[r²SCAN+D3(BJ)] cryolite-type sodium hexafluorovanadate(III): max. atomic spin moment ms = 1.639 μ_B
[GGA-PBEsol] Pb3O4 (lead(II,IV) oxide) [P4_2/mbc], point defect As_Pb (6-fold site), substituted fraction x = 1/12: substitution energy = -0.63 eV
[r²SCAN+D3(BJ)] Hf2Zr2VS10 [P3m1], Br substituting for S (site 2 of 10), 1 in 30 (remark: doubtful: the moment doesn't fit the electron count, so bands are partly filled on this k-mesh): net spin magnetization integrated over the cell = 2.809 μ_B, max. atomic spin moment ms = 1.315 μ_B
[BEEF-vdW] 1T-tantalum diselenide [P-3m1]: volume = 23.9 Å³ per atom [expt.: TaSe2 (P63/mmc): volume 21.67 Å³/atom (diffraction)]
[r²SCAN+rVV10] LaNiRhSn2 (100) surface [P4/nmm], d_slab = 6.6 Å: electron work function = 3.94 eV
[r²SCAN] RuCu3Zn4 [P4/mmm], neutral point defect V_Ru, periodic cell with 32 atoms: average outward movement of the atoms coordinating the defect site = -0.039 Å, largest host-atom relaxation distance = 0.068 Å
[HSE06+D3(BJ)] ordered WVS3.5Se0.5 [Cm], neutral point defect v_V (site 1 of 2), periodic cell with 24 atoms (remark: doubtful: the cell, or its vacuum, may be too small for this result): mean density of states in a window of roughly ±0.4 eV centred on EF = 0.068 states/eV per atom, spin polarization near EF = 64.38 %, net spin magnetization integrated over the cell = 1.008 μ_B, max. atomic spin moment ms = 0.994 μ_B
[HSE] Pb4SnSSe4 (100) surface [I4/m], d_slab = 9.5 Å: computed bandgap = 1.43 eV
[HSE03] Y4Au5In (110) surface [P4/mmm], d_slab = 7.5 Å: electron work function = 3.42 eV
[HISS+SOC] TaWMo2, (010) slab, around 9 Å in thickness, indices relative to the ordered structure's axes: computed bandgap = 0.00 eV
[HSE] TaSn3S6Se2, neutral point defect V_Sn (next to 6 S) in a sheet, periodic cell with 36 atoms (remark: doubtful): electron work function = 6.61 eV
[v2-sregTM] La2InGa [Fm-3m], (110) surface, 16.2 Å film: electron work function = 3.05 eV